First-principles data

MACE-MPA-0 (machine-learned potential) predicts that TiNb₂Al in P4₂/mmc has a volume of 17 Å^3/atom. WC gives ScIn₂AlN₄ in P2/m (remark: doubtful: it includes the strain energy of another functional's geometry) a ΔEf of -0.7 eV/atom. SCAN gives Al3GaN2AsSb in Pmm2 (remark: doubtful: it includes the strain energy of another functional's geometry) an energy of mixing ΔE_mix (reference states: Al₄N₂AsSb and Ga₄N₂AsSb, both in space group Pmm2) of -102.1 meV atom⁻¹. r2SCAN gives LuInSe₂ in Cm a volume of 28 Å^3/atom. PBEsol predicts that YSF in Pnma has an εs of 12. MACE-MPA-0 (machine-learned potential) gives Al₂ZrO₅ in Cmcm a ΔEf of -3.2 eV/atom. PBEsol gives Sr₂CdBiSb in Cmc2₁ a modulus of rigidity (Hill average) of 18.46 GPa, a polycrystalline Young's modulus (Hill) of 46.37 GPa, a Voigt-Reuss-Hill Poisson ratio ν_VRH of 0.256, an aggregate compressional wave velocity VP of 3.015 km s⁻¹ and a vt (polycrystal) of 1.726 km s⁻¹. PBEsol gives Hf₂NbCN₂ in Imm2 (remark: without LO-TO splitting) a maximum zone-center phonon frequency (no LO-TO splitting) of 652 cm⁻¹. r2SCAN gives Ge₂Sn₃Si₂C in Amm2 a theoretical density of 5.083 g cm⁻³, a mean nearest-neighbour distance of 2.312 Å, a lattice parameter a of 4.011 Å, a lattice parameter b of 8.128 Å, a lattice parameter c of 11.41 Å and an average distance from Si to its 2 nearest neighbors of 2.368 Å. MS-PBEl gives MgZn₂SeTe₂ in P3m1 (+3.6% strain along [0001], no Poisson relaxation) a theoretical Eg (direct) of 0.730 eV. PBEsol+DMFT predicts that hexagonal FeGe (-3.6% strain along [1-100], no Poisson relaxation) has a theoretical bandgap energy of 0.0 eV. Experiment gives unstrained FeGe (hexagonal kagome (CoSn type), P6/mmm) a band gap of 0 eV (metallic, no gap). PBEsol gives Sc6Zn2HgAl3 in Cmmm an aggregate compressional wave velocity VP of 5.307 km s⁻¹, a vt (polycrystal) of 2.930 km s⁻¹ and a θD from elastic constants of 364.7 K. PBEsol predicts that Ag₂HgSiSSe₃ in Cm has a theoretical bandgap energy of 0.1 eV. BLYP predicts that YZnAsO in R-3m has a ΔEf of -2.0 eV/atom. MACE-MPA-0 (machine-learned potential) predicts that LaSc₂NC₂ in P-3m1 (remark: without LO-TO splitting) has a maximum zone-center phonon frequency (no LO-TO splitting) of 468 cm⁻¹. OFR2 predicts that CdZn4SeTe4 in R3m (remark: doubtful: it includes the strain energy of another functional's geometry) has a ΔEf of -0.5 eV/atom. PBEsol predicts that LiTaOsSn in F-43m has a ΔEf of -0.3 eV/atom. PBEsol predicts that CsCl-type CoGa has a D(E) averaged from about 0.2 eV below to about 0.2 eV above EF of 0.706 states/eV per atom and a Fermi-surface average of vF of 2.662 10⁵ m/s. PBEsol predicts that Ta₄W₂Ru₃ in P-3m1 has a volume of 16 Å^3/atom. v2-sregTM gives Heusler MnCo₂Si a D(E) averaged from about 0.2 eV below to about 0.2 eV above EF of 0.313 states/eV per atom, a Fermi-surface average of vF of 5.010 10⁵ m/s, a spin polarization P close to the Fermi level of 99.99 % and a maximum atom-resolved spin moment of 2.968 μB. Experiment gives it an ordered moment of 3.6 μB (L21, for Mn). r2SCAN predicts that Na₂AlGaSe₄ in I-42m has a theoretical density of 4.114 g cm⁻³, a mean nearest-neighbour distance of 2.607 Å, a lattice parameter a of 7.628 Å, a lattice parameter c of 6.362 Å, an average distance from Al to its 4 nearest neighbors of 2.413 Å and an average distance from Ga to its 4 nearest neighbors of 2.430 Å. GAM predicts that Sr₂IrGa in R3m has a ΔEf of -0.1 eV/atom. PBEsol gives MgPb4Te2S2Se in C2/m an average electron effective mass of 0.19 mₑ. LDA (VWN) predicts that LaYSeP in R3m has a D(E) averaged from about 0.2 eV below to about 0.2 eV above EF of 0.382 states/eV per atom and a Fermi-surface average of vF of 6.065 10⁵ m/s.